{"formula": "Hf2ZrCr2N5", "sg": "R3m", "case": "+1.5% biaxial strain in the (0001) plane", "xc": "LDA", "calculated energy band gap [eV]": 0.00}
{"formula": "SnSi3", "sg": "P-4m2", "case": "+1% biaxial strain in the (110) plane", "xc": "PBE", "length of lattice vector a [Å]": 4.067, "cell length c [Å]": 5.848, "density [g/cm3]": 3.485, "average nearest-neighbour interatomic distance [Å]": 2.465, "shortest Sn nearest-neighbour distance [Å]": 2.592, "distance from Sn to its farthest first-shell neighbor [Å]": 2.592}
{"formula": "Pb2ZrGeN4", "sg": "Cm", "case": "at 15 GPa", "xc": "PBE", "calculated energy band gap [eV]": 1.50}
{"formula": "Ga3PAs2", "sg": "P3m1", "case": "strained +1.12% in shear between [1-100] and [0001]", "xc": "PBEsol", "average nearest-neighbour interatomic distance [Å]": 2.397, "shortest Ga nearest-neighbour distance [Å]": 2.355, "distance from Ga to its farthest first-shell neighbor [Å]": 2.450}
{"formula": "PbFe2TiO6", "sg": "R3", "xc": "TPSS", "remark": "doubtful: it includes the strain energy of another functional's geometry", "enthalpy of formation [eV atom⁻¹]": -1.72}
{"formula": "HgZnSeTe", "sg": "P3m1", "case": "(11-20) in-plane biaxial strain of +3%", "xc": "PBEsol", "average volume per atom [Å³ per atom]": 29.3}
{"formula": "K2LiGdCl6", "sg": "Fm-3m", "xc": "PBE+U", "average volume per atom [Å³ per atom]": 28.5}
{"formula": "Sn2SiGeO8", "sg": "I-4", "xc": "r2SCAN", "remark": "doubtful: it includes the strain energy of another functional's geometry", "enthalpy of formation [eV atom⁻¹]": -2.04}
{"formula": "marcasite-type RuTe2", "sg": "Pnnm", "case": "+2.4% [100] uniaxial strain", "xc": "WC", "remark": "doubtful: the gap is so narrow that the bands may be crossed or inverted", "calculated energy band gap [eV]": 0.10, "lab value": "unstrained RuTe2 (phase not stated): band gap 0.25 eV"}
{"formula": "TlCoAsO4", "sg": "C2/c", "xc": "r2SCAN", "magnetization M [μ_B/atom]": 0.00}
{"formula": "HfTiB2", "sg": "Pmc21", "case": "-3% biaxial strain in the (001) plane", "xc": "PBE", "average volume per atom [Å³ per atom]": 11.3}
{"formula": "wurtzite ZnSe", "case": "(10-10) in-plane biaxial strain of +2.4%", "xc": "LDA", "lowest zone-center optical phonon frequency (negative if imaginary) [cm-1]": 55.75}
{"formula": "ordered Mg0.6Cd0.4O", "sg": "Immm", "xc": "PBE", "calculated energy band gap [eV]": 1.32}
{"formula": "VSiC2", "sg": "P63mc", "xc": "LDA", "remark": "doubtful: it includes the strain energy of another functional's geometry", "enthalpy of formation [eV atom⁻¹]": 0.12}
{"formula": "SnGe2O6", "sg": "C2", "case": "C2 ordering, 67% unlike pairs", "xc": "HSE06", "calculated energy band gap [eV]": 4.49}
{"formula": "W3GaC", "sg": "Pm-3m", "case": "in the Mn3GaC lattice", "xc": "PBEsol", "average nearest-neighbour interatomic distance [Å]": 2.037, "average distance from the W site to its 2 nearest neighbors [Å]": 1.881}
{"formula": "MAX-phase Mo2GaC", "case": "-2.4% [1-100] uniaxial strain", "xc": "PET-OMat-S (machine-learned potential)", "strain energy per atom [meV atom⁻¹]": 5.302, "uniaxial stress σ (positive in tension) [GPa]": -5.359}
{"formula": "3R-WS2", "xc": "PBE+D3(BJ)", "average volume per atom [Å³ per atom]": 17.4, "lab value": "volume 17.74 Å³/atom (diffraction)"}
{"formula": "AgCuCoSn", "sg": "F-43m", "xc": "LDA", "remark": "doubtful", "average volume per atom [Å³ per atom]": 14.2}
{"formula": "Sn4S5TeSe2", "sg": "Cm", "xc": "PBEsol", "enthalpy of formation [eV atom⁻¹]": -0.36}
{"formula": "Fe4Co3Pt", "sg": "P4/mmm", "xc": "PET-OMat-S (machine-learned potential)", "elastic stiffness constant C44 [GPa]": 114.1}
{"formula": "RhSi", "sg": "P21/c", "case": "-1.5% biaxial strain in the (100) plane", "xc": "vdW-DF-cx", "remark": "doubtful", "DOS near EF (about ±0.2 eV) [states/eV per atom]": 0.074}
{"formula": "Ag2In2Sn", "sg": "Cm", "case": "(100) in-plane biaxial strain of -1%", "xc": "PBEsol", "length of lattice vector a [Å]": 9.682, "length of lattice vector b [Å]": 4.247, "cell length c [Å]": 6.692, "density [g/cm3]": 8.718, "average nearest-neighbour interatomic distance [Å]": 2.925, "shortest In nearest-neighbour distance [Å]": 2.887}
{"formula": "YRu3Si2", "sg": "P6/mmm", "case": "(0001) in-plane biaxial strain of -3%, no out-of-plane cell relaxation", "xc": "PBEsol", "average nearest-neighbour interatomic distance [Å]": 2.489, "shortest Si nearest-neighbour distance [Å]": 2.372, "distance from Si to its farthest first-shell neighbor [Å]": 2.372}
{"formula": "MgInSe2I", "sg": "P2/m", "xc": "GW (G₀W₀@PBE)", "calculated energy band gap [eV]": 1.31}
{"formula": "Ga3As2Sb", "sg": "Cm", "case": "in the In3As2Sb lattice", "xc": "PBE", "calculated energy band gap [eV]": 0.00}
{"formula": "CuAsH4", "sg": "Cmmm", "xc": "rev-vdW-DF2", "average volume per atom [Å³ per atom]": 9.0}
{"formula": "NiPS3", "sg": "C2/m", "xc": "MS2", "magnetization M [μ_B/atom]": 0.00}
{"formula": "RhSn", "sg": "P213", "case": "-1% uniaxial strain along [110]", "xc": "PET-MAD-S 1.6 (machine-learned potential)", "average volume per atom [Å³ per atom]": 17.0, "lab value": "unstrained RhSn (P213): volume 16.92 Å³/atom (diffraction)"}
{"formula": "LaGdO3", "sg": "P3m1", "xc": "MACE-MPA-0 (machine-learned potential)", "remark": "without LO-TO splitting", "highest-frequency Γ mode without LO–TO splitting [cm-1]": 458}
{"formula": "Co3PdSi4", "sg": "R3", "case": "+1.5% [0001] uniaxial strain", "xc": "PBE", "mean transverse strain ε_trans [%]": -0.465}
{"formula": "AgIn2Sn2", "sg": "I4/mmm", "xc": "LDA", "average volume per atom [Å³ per atom]": 23.4}